CdMg4S4Te in R3m, +2% biaxial strain in the (0001) plane | DFT (PBE) | volume: 26.1 Å³ per atom
ordered In₀.₅Ga₀.₅N in P3m1, #156 | DFT (PBE) (remark: without LO-TO splitting) | highest zone-center phonon frequency: 622 cm⁻¹
Al₃P₂As in P3m1, #156 | PW91 | volume: 21.7 Å³ per atom
HgZnTe2 in R3m, +3% shear strain between [1-100] and [0001] | DFT (PBEsol) | energy relative to the unstrained cell: 1.383 meV/atom | shear stress: 0.476 GPa
NiFe in I4₁/amd, #141 | DFT (PBE) | net magnetic moment: 1.63 μB per atom [measured: Fe0.5Ni0.5 (alloy, Fm-3m): saturation moment per atom = 1.69 μB (experimental value quoted from Swartzendruber et al.)]
MoMn₃Ge₄ in R3, #146 | DFT (PBEsol) | formation energy: -0.15 eV per atom
ordered ZnSe₀.₅Te₀.₅ in P3m1, #156 | PBEsol+D3 | elastic constant C13: 36.41 GPa | elastic constant C33: 108.6 GPa | elastic constant C44: 17.72 GPa
ordered Mg₀.₂₅Zn₀.₇₅O in Pm, #6, -0.75% biaxial strain in the (010) plane | r2SCAN meta-GGA | volume: 11.7 Å³ per atom
Mg₂TiSiO₆ in R3, #146 | MACE-MPA-0 (machine-learned potential) | elastic constant C44: 77.11 GPa | Poisson's ratio (Hill average): 0.264 | longitudinal speed of sound in a polycrystal: 8.852 km/s | transverse speed of sound in a polycrystal: 5.015 km/s | elastic Debye temperature: 776.0 K
Lu2CdS4 in Fd-3m | PBEsol+D3(BJ) | elastic constant C44: 32.45 GPa | Poisson's ratio (Hill average): 0.378 | longitudinal speed of sound in a polycrystal: 4.148 km/s | transverse speed of sound in a polycrystal: 1.839 km/s | elastic Debye temperature: 217.3 K
NbW3S8 in Cmcm | DFT-LDA (remark: doubtful: it includes the strain energy of another functional's geometry) | formation energy: -1.06 eV per atom
KErH2 in P-3m1, on the lattice of KLaH2 | DFT (PBEsol) | density of states within about 0.2 eV of the Fermi level: 1.708 states/eV per atom | mean Fermi velocity: 0.992 10⁵ m/s | spin polarisation near the Fermi level: -60.21 % | largest spin moment on one atom: 2.452 μB